According to DFT (r2SCAN), Ru3Al2Si3 (P-1) has a V/N of 13.9 Å³/atom.

At the r²SCAN shifted to the HSE06 gap level, NaScSi2O6 (C2/c) shows a n_∞ of 1.67, an ion-clamped dielectric constant of 2.78, a RI at 589 nm of 1.68, a long-wavelength Δn of 0.024, an optical anisotropy Δn (589 nm) of 0.026 and a V_d of 64. Experimentally, it has a refractive index of 1.715 (at 589 nm, middle principal value, optical measurement).

At the r²SCAN+U level, Ni2InSbO6 (R3) shows an electron density-of-states effective mass of 0.29 m₀, a conduction band effective density of states N_c at room temperature of 4e+18 cm^-3, an energy difference from the first conduction band to the next with the same spin of 2.14 eV, an energy offset to the CBM of the other spin channel of 0.00 eV, an effective mass (holes) of 7.8 m₀ and a hole DOS mass m_dh of 14 m₀.

According to r²SCAN+rVV10 shifted to the HSE06 gap, HgAl2Br8 (C2/m) has an E_onset (direct absorption, α = 1/μm) of 3.40 eV, a theoretical excess of the optical onset over the energy gap of 0.22 eV, an E_onset (direct absorption, α = 10/μm) of 3.66 eV, a direct-transition absorption coefficient α(589 nm) of 0.00 per μm and an ideal PCE at 0.5 μm absorber thickness (direct transitions only) of 1.7 %.